First-principles data

| Compound | Space group | System | Theory | Result | lab value |
|---|---|---|---|---|---|
| Sr2CoO3 | C2/m | - | r²SCAN | V/N 14 A^3/atom | - |
| rhombohedral Hg₃In₂Se₆ | #146 | - | r2SCAN+rVV10 | electron DOS mass 0.08 m0; electron effective mass in the lightest direction 0.09 m0; heaviest principal electron mass 0.09 m0; energy separation to the next conduction band at the CBM 1.46 eV; hole density-of-states effective mass 1.68 m0; smallest principal effective mass of holes 0.96 m0 | - |
| monoclinic NaCa₃Cu₂O₆ | #8 | wavelength: 633, thickness: 10 | PBEsol, for the best-conducting or the mean polarisation | ħω_p of the lowest plasmon (most conductive polarisation or polarisation average) 2.70 eV | - |
| rhombohedral Li₃GaF₆ | #146 | - | r²SCAN | magnetic moment 0.0 Bohr magnetons per atom | - |
| monoclinic CuAuCl₄ | #15 | - | r2SCAN+D4 | E_form -0.5 eV/atom | - |
| AgGaGeSe4 | I-4 | - | r²SCAN | static dielectric constant 10 | - |
| rhombohedral SnGeO₃ | #148 | - | an optimally tuned hybrid (PBE-based) | tuned SR EXX fraction 41.2 %; WF spread Ω for the orbital used to tune the hybrid 2.04 Å² | - |
| orthorhombic Na₂SnF₆ | #70 | - | r2SCAN+rVV10 | magnetic moment 0.0 Bohr magnetons per atom | - |
| MgGeP2 | I-42d | - | r²SCAN | E_form -0.4 eV/atom | - |
| orthorhombic perovskite SrZrO₃ | #62 | - | r2SCAN+rVV10 | calculated minimum direct band gap 4.32 eV | - |
| Lu2(CN2)3 | C2/m | - | rev-vdW-DF2 | E_form -0.8 eV/atom | - |
| tetragonal SrPd₂Al₂ | #139 | - | r²SCAN | average interband ε2 from 800 to 2500 nm 39.3; mean absorption cross section per unit volume of a small sphere in water at wavelengths from 700 to 1350 nm 2.4 μm² per μm³; mean absorption cross section per unit volume of a small sphere in water at wavelengths from 400 to 700 nm 36.8 μm² per μm³ | - |
| orthorhombic Li₂HF | #26 | - | r²SCAN | static dielectric constant 5 | - |
| laitakarite (Bi4Se3) | R-3m | - | r2SCAN+rVV10 | V/N 31 A^3/atom | volume = 30.08 Å³/atom (diffraction) |
| HfNbCAs | P-3m1 | - | r²SCAN | magnetic moment 0.0 Bohr magnetons per atom | - |
| cristobalite-like BPO₄ | - | - | TASK | calculated band gap 10.3 eV | - |
| orthorhombic CdSnSBr₂ | #63 | - | HSE | calculated minimum direct band gap 3.08 eV | - |
| rhombohedral AlGeTe | #166 | - | r2SCAN+D4 | electron effective mass in the lightest direction 0.07 m0; heaviest principal electron mass 0.61 m0; electron DOS mass 0.13 m0; energy separation to the next conduction band at the CBM 1.17 eV; closest approach in energy of the next band to the lowest conduction band in the vicinity of the CBM 1.12 eV; smallest principal effective mass of holes 0.16 m0 | - |
| tetragonal ZrZnGa₂ | #123 | - | r²SCAN | E_form -0.5 eV/atom | - |
| rhombohedral Sr₄Cu₃Zn | #160 | - | r²SCAN | V/N 32 A^3/atom | - |
| cubic CaH₂ | #225 | - | r²SCAN | E_form -0.6 eV/atom | CaH2 (Pnma): formation enthalpy = -192.5 kJ/mol (combustion or solution calorimetry) |
| cubic BeSO₄ | #218 | - | r2SCAN+rVV10 | calculated band gap 7.4 eV | - |
| TlIn(BO3)2 | R-3 | - | HSE | magnetic moment 0.0 Bohr magnetons per atom | - |
| orthorhombic ScPd₄PtH₄ | #65 | - | GGA-PBEsol | V/N 10 A^3/atom | - |